Compound	Space group	System	expt.	Method	Result
Y2InN3	I4/mmm	-	-	DFT-LDA	calculated largest E_g near the Fermi energy 0.617 eV; calculated E_LUMO − E_HOMO 0.617 eV
HfTaNbC3	P3m1	Zr substituting for Nb, 1 in 4	-	GGA-PBEsol	substitution energy E_sub -0.84 eV
Sn3Ge2Si	P3m1	neutral V_Ge (next to 1 Ge and 3 Si), 24 atoms per supercell, pure elements as reference	-	GGA-PBEsol	formation energy E_f 1.27 eV
CdHgSeTe	P3m1	-	-	GGA-PBEsol	calculated E_LUMO − E_HOMO 0.000 eV
Ti3Mo3C2P4	P-3m1	neutral Ti_i, 48-site supercell	-	GGA-PBEsol	average DOS within approximately ±0.4 eV of the Fermi level 0.418 states/eV per atom
Hf3ZrCN3	R3m	-	-	GGA-PBE	a-axis lattice constant 3.244 angstrom; lattice constant c 31.80 angstrom; volumetric mass density 11.70 g/cc; mean NN distance 2.281 angstrom; shortest interatomic distance 2.252 angstrom
TiMo3N2	Imm2	(100) surface, 6.4 Å film	-	SevenNet-0 (machine-learned potential)	specific surface energy 1.80 J/m2
RbGdSe2	R-3m	-	volume 30.84 Å³/atom (153 K, diffraction)	GGA-PBEsol	atomic volume 30.3 Å^3/atom